rhombohedral As2Sb2S3 (space group R-3m, No. 166); rVV10; softest optical mode frequency at q = 0 (negative if unstable) -83.52 1/cm
tetragonal La2CdAl7 (space group P4mm, No. 99); r2SCAN; crystal density 4.440 g cm⁻³; mean nearest-neighbor separation 2.764 Å; lattice constant a 4.409 Å; c 11.14 Å; Cd-site bond length averaged over the 5 nearest neighbours 2.685 Å
cubic CaLaCuGa (space group F-43m, No. 216); MS-B86bl; heat of formation -0.30 eV atom⁻¹
tetragonal Ta2VPt (space group P4/mmm, No. 123); rev-vdW-DF2; mean density of states in a window of roughly ±0.2 eV centred on E_F 0.923 states/eV per atom; ⟨v_F⟩ 3.573 10⁵ m/s
tetragonal ordered BaZr0.5Ti0.5N2 (space group P4mm, No. 99), +2.4% (001) biaxial strain; LAK; calculated E_g^dir 1.404 eV
trigonal V4CN (space group P-3m1, No. 164), fixed Ta4CN cell; r2SCAN; calculated energy band gap 0.00 eV
monoclinic La3BiS3 (space group C2/m, No. 12); SevenNet-l3i5+D3(BJ) (machine-learned potential); bulk modulus K 50 GPa
orthorhombic V2O5 (space group Pmmn, No. 59), -1.5% (100) biaxial strain; r2SCAN; lattice constant a 3.573 Å; unit-cell edge length b 11.35 Å; c 4.311 Å; crystal density 3.456 g cm⁻³; mean nearest-neighbor separation 1.688 Å; minimum first-shell distance around V 1.573 Å; vs expt.: V2O5 (Pmmn): a = 11.493, b = 3.562, c = 4.369 Å (powder X-ray diffraction, on the paper's own axes); unstrained V2O5 (Pmmn): density 3.357 g/cm³
rhombohedral ordered SrGa0.5Al0.5 (space group R3m, No. 160); r2SCAN-L (remark: doubtful); ⟨v_F⟩ 3.000 10⁵ m/s
β-PtO2, uniaxial [001] strain of -4.5%; HSE06; softest optical mode frequency at q = 0 (negative if unstable) 186.4 1/cm
tetragonal ordered Sr0.5Ca1.5Li (space group P4mm, No. 99), fixed SrCa3Zn2 cell; PBEsol; mean density of states in a window of roughly ±0.2 eV centred on E_F 1.038 states/eV per atom; Drude ħω_p (rms average over x, y and z) 3.572 eV; Drude ħω_p (ab-plane component) 3.529 eV; Drude plasma frequency for light polarized along c 3.657 eV; mean ρ_0 × λ over crystal directions 17.62 10⁻¹⁶ Ω m²; basal-plane ρλ 17.99 10⁻¹⁶ Ω m²
tetragonal Ta3Co (space group P4/mmm, No. 123); PET-OMat-S (machine-learned potential) (remark: without LO-TO splitting); highest Γ-point phonon frequency 193 1/cm
rhombohedral Rb2K2BeAsP (space group R3m, No. 160), uniaxial [11-20] strain of -2%; WC; calculated E_g^dir 0.918 eV
orthorhombic BaAu2PbTe4 (space group I222, No. 23), fixed BaAu2GeTe4 cell; mTASK; mean density of states in a window of roughly ±0.2 eV centred on E_F 0.084 states/eV per atom
LaHfAs (space group P4/nmm); PBEsol; heat of formation -0.94 eV atom⁻¹
rhombohedral W2TiSi2C5 (space group R3m, No. 160), uniaxially strained by +3% along [0001], zero transverse strain; r2SCAN; calculated energy band gap 0.00 eV
YTaAl4 (space group F-43m); PBEsol; bulk modulus K 116 GPa
Li2PbF6 (space group P-31m); r2SCAN (remark: doubtful); hole effective mass (harmonic mean over directions) 5.561 m₀
HfZrSe2Te2 (space group Cm), -3% biaxial strain in the (100) plane; optPBE-vdW; mean density of states in a window of roughly ±0.2 eV centred on E_F 0.257 states/eV per atom; E_strained − E_unstrained 16.98 meV atom⁻¹; average in-plane stress (tensile positive) -3.104 GPa
monoclinic BaN2 (space group C2/c, No. 15); LDA; mean density of states in a window of roughly ±0.2 eV centred on E_F 0.466 states/eV per atom
rhombohedral Co3PtGeSi3 (space group R3, No. 146); r2SCAN; softest optical mode frequency at q = 0 (negative if unstable) 103.8 1/cm
GaBNP (space group P3m1), at 2 GPa; r2SCAN; ΔV/V -1.135 %
monoclinic Pb6S3SeTe2 (space group C2/m, No. 12), applied [010]–[100] shear of +1.8%; PBEsol (remark: without LO-TO splitting); highest Γ-point phonon frequency 190 1/cm
MgTaN2 (space group R-3m); AM05; atomic volume 10.3 Å³/atom